Simulation summary

formula; space group; system; theory; remark; result; experimental value
Heusler Co₂MnGa; -; -; PBEsol; -; magnetic moment 1.02 μB/atom; saturation moment per atom 1.012 μB (L21 full Heusler (Cu2MnAl type), magnetometry)
Zr2PtS3Se3; P3m1; -; SevenNet-l3i5+D3(BJ) (machine-learned potential); without LO-TO splitting; maximum zone-center phonon frequency (no LO-TO splitting) 351 cm^-1; -
AlLaPt; P4/nmm; -; HSE06; doubtful: it includes the strain energy of another functional's geometry; ΔHf -1.14 eV per atom; -
Ti2TaMo3; P3m1; -; PBEsol; -; mean atomic volume 15.8 Å3/atom; -
NbAgCu₄; #216; -; PET-OMAD-S (machine-learned potential); -; ΔHf 0.06 eV per atom; -
KInP2S6; Imm2; -; vdW-DF3-opt1; doubtful; harmonic average of the effective mass of holes over crystal directions 0.827 m_0; -
Sr₃CaO₈; #3; -; MS2; doubtful: it includes the strain energy of another functional's geometry; ΔHf -2.12 eV per atom; -
Be₂Si₂PSb₃; #5; -; mBEEF; -; mean atomic volume 22.1 Å3/atom; -
CrSbF6; R-3; -; HSE06; doubtful: it relaxed to a cell whose proportions differ from the given one's by over 8%; mean atomic volume 16.4 Å3/atom; -
Mo₄AlC₂As; #187; -; HISS+SOC; -; computed band gap 0.00 eV; -
Cs2RbTlCl4; I4/mmm; +2% uniaxial strain along [001], other dimensions held; HSE06; without LO-TO splitting; maximum zone-center phonon frequency (no LO-TO splitting) 124 cm^-1; -
herzenbergite (SnS); -; uniaxial strain ε = +2% along [001]; r2SCAN; -; "strain energy 0.497 meV per atom; longitudinal stress in uniaxial tension (+) or compression (−) 0.295 GPa"; -
RaSrSeTe; #160; -; PET-MAD-S 1.6 (machine-learned potential); -; mean atomic volume 38.7 Å3/atom; -
Be₄CdTe₅; #119; uniaxial strain ε = -0.8% along [001]; HSE06; -; min. optical phonon freq. at Γ (imag. as negative) 42.48 cm^-1; -
Ba₆ZrSe₈; #225; -; optB88-vdW; -; mean atomic volume 37.6 Å3/atom; -
HfSiO₄; #141; -; HSE06; -; "a-axis length 6.591 Å; lattice parameter c 5.959 Å; crystal density 6.941 g/cc; average distance from each atom to its closest neighbor 1.705 Å; shortest Si nearest-neighbour distance 1.622 Å; longest Si–neighbour distance in the first coordination sphere 1.622 Å"; a = 6.581, c = 5.967 Å, density 7 g/cm³ (hafnon, zircon type)